DFT results

Within rev-vdW-DF2, orthorhombic Cs3PO2S2 (Imm2) is found to have a theoretical band gap of 2.89 eV.

Within GGA-PBEsol, cubic BeTe (F-43m) (+1.5% biaxial strain in the (111) plane, other dimensions held) is found to have a theoretical band gap of 1.83 eV. In experiments on unstrained BeTe (F-43m), the band gap is 2.8 eV (indirect).

Within PBEsol+SOC, cubic YOF (F-43m) is found to have a theoretical band gap of 5.69 eV. Measurements on YOF (R-3m) find a band gap of 7.2 eV (powder).

trigonal In4Al2AsSb5 (P3m1) (-2% biaxial strain in the (0001) plane) was studied in GGA-PBEsol, where its theoretical band gap equals 0.00 eV.

Within mBEEF, cubic LuIr4Au (F-43m) is found to have a theoretical band gap of 0.00 eV.

orthorhombic Sr2AgAuCu2Si4 (C222) was studied in HSE, where its theoretical band gap equals 0.00 eV.

trigonal Pt3Au2 (P-3m1) was studied in HSE, where its theoretical band gap equals 0.00 eV.

Within HISS, tetragonal MgWPt2 (P4/mmm) is found to have a theoretical band gap of 0.00 eV.

Mg2CdSc6Zn3 (Cmmm) was studied in HSE, where its theoretical band gap equals 0.00 eV.

Within HSE, tetragonal Ce4Mn4SiGe3 (I4mm) (at 20 GPa) is found to have a theoretical band gap of 0.00 eV.

rhombohedral FrPtF6 (R-3m) (-1% biaxial strain in the (0001) plane) was studied in HSE03 (remark: doubtful: the cell isn't fully relaxed), where its theoretical band gap equals 0.00 eV.

SnZn4SSe4 (R3m) was studied in GW (G0W0@PBE), where its theoretical band gap equals 0.94 eV.

Within HSE, Sn3Ge4C (P3m1) (+2% uniaxial strain along [0001]) is found to have a theoretical band gap of 0.00 eV.

Within HISS, trigonal CaMn2Bi2 (P-3m1) (remark: not the ground state; doubtful) is found to have a theoretical band gap of 0.40 eV.

Within CAM-B3LYP, AuTlBr4 (C2/m) (-1.5% biaxial strain in the (010) plane) is found to have a theoretical band gap of 3.95 eV.

In3AlAs2Sb2 (Pmm2) was studied in GAM, where its theoretical band gap equals 0.00 eV.

trigonal PbCdSnS3 (P3m1) was studied in GGA-PBEsol, where its theoretical band gap equals 0.34 eV.

Within optB86b-vdW, orthorhombic FeCoPt2Ni4 (C222) is found to have a theoretical band gap of 0.00 eV.

triclinic Ga6N2P2SbAs (P1) was studied in HSE, where its theoretical band gap equals 0.00 eV.

LaZrTaO6 (P-31c) (on the lattice of LaTiTaO6) was studied in HSE, where its theoretical band gap equals 5.83 eV.

orthorhombic In3GaSbAs3 (Amm2) was studied in SCAN0, where its theoretical band gap equals 1.28 eV.

rhombohedral Al2PSb (R3m) (-1.5% biaxial strain in the (10-10) plane) was studied in HSE, where its theoretical band gap equals 0.96 eV.

Within DD-r2SCANH, NbOIBr (P1) is found to have a theoretical band gap of 2.14 eV.

Mg2Cd4S3Se3 (P3m1) was studied in HSE, where its theoretical band gap equals 2.08 eV.

monoclinic Au2CaSnS3Te (Cm) was studied in BEEF-vdW, where its theoretical band gap equals 0.65 eV.

Within DD-RSH-CAM, monoclinic SbTeBr (P21/m) is found to have a theoretical band gap of 1.21 eV.

Within WC, marcasite FeS2 (Pnnm) is found to have a theoretical band gap of 0.80 eV.

Within HSE, hexagonal NaCuF2 (P63/mmc) is found to have a theoretical band gap of 2.12 eV.

tetragonal SrLa2Zn3 (P4/mmm) (on the lattice of CaLa2Zn3) was studied in r²SCAN, where its theoretical band gap equals 0.00 eV.

Ba4MgTe5 (R-3m) was studied in LDA, where its theoretical band gap equals 1.68 eV.

Within DD-RSH-CAM, monoclinic Cs2GeSeTe (P21/m) is found to have a theoretical band gap of 1.80 eV.

Within rSCAN, P2Se (P21/m) is found to have a theoretical band gap of 0.27 eV.